Calculated properties

* NaNdO₄Ti (P4/nmm, no. 129): DFT-HSE06 heat of formation -3.06 eV per atom
* AgInSe₃Zn (I-42d, no. 122): r2SCAN+rVV10 bulk modulus B_0 59 GPa
* AgInTe2 (I-42d), elements: metals: DFT-r2SCAN minimum anti-site pair energy 0.83 eV
* Rh₃Sm₂Zn (R-3m, no. 166): DFT-r2SCAN (remark: 4f levels left out) calculated E_g 0.00 eV
* Sr2Pd3In (R-3m): r2SCAN+rVV10 ρ 7.83 g/cm^3, formation energy ΔE_cp relative to the most competing phases 12 meV per atom, cohesive energy (E_coh) 3.99 eV per atom, DOS(E_F) 0.43 per eV per atom
* GaO₆₄Si₃₁ (C2, no. 5): DFT-HSE06 calculated E_g 0.48 eV
* double perovskite MnNiO₆Sc₂, neutral Mn vacancy, in the manganese-rich limit: r2SCAN+U defect formation enthalpy ΔH_f 8.62 eV
* CaO₆Pt₃ (Cmmm, no. 65): DFT-HSE06 calculated E_g 1.15 eV
* GeMg₂N₄Si (Pmn2₁, no. 31): r2SCANh calculated E_g^dir 3.91 eV, calculated fundamental gap including spin–orbit effects 3.91 eV, ρ 3.86 g/cm^3, formation energy ΔE_cp relative to the most competing phases 55 meV per atom
* CuLi₂O₂ (Immm, no. 71): DFT-r2SCAN heat of formation -1.55 eV per atom [experiment: formation enthalpy -780.6 kJ/mol, or -1.618 eV/atom (powder, 298 K, HCl solution calorimetry at room temperature)]
* CaMnO₄Sn (Imma, no. 74), neutral O vacancy, in the oxygen-rich limit: r2SCAN+U defect formation enthalpy ΔH_f 4.39 eV
* (10-1) CoO₂ surface (C2/m, no. 12): r2SCAN+U (remark: with the H2O split) H₂O adsorption energy at a metal or metalloid cation site -1.48 eV, CO adsorption energy minus H₂O adsorption energy on a metal/metalloid cation 0.61 eV
* (001) Mn₇N₂Zn surface (P4/mmm, no. 123): DFT-r2SCAN (remark: on the MnZn side of (001), next to Mn and Zn) energy of dissociatively adsorbed H₂ with adjacent fragments, using the r²SCAN functional 0.01 eV
* BrGaSr₂ (P2₁/m, no. 11): r2SCAN+rVV10 magnetization M 0.00 μB/atom
* (100) As₂SSr₄ surface (I-42d, no. 122): the study of adsorption in HSE06+D4 (starting from r2SCAN's structures) (remark: at this coverage) H adsorption energy (HSE06+D4) 0.50 eV
* BiSbTe2S (R3m): r2SCAN+D4 ρ 6.57 g/cm^3, formation energy ΔE_cp relative to the most competing phases 5 meV per atom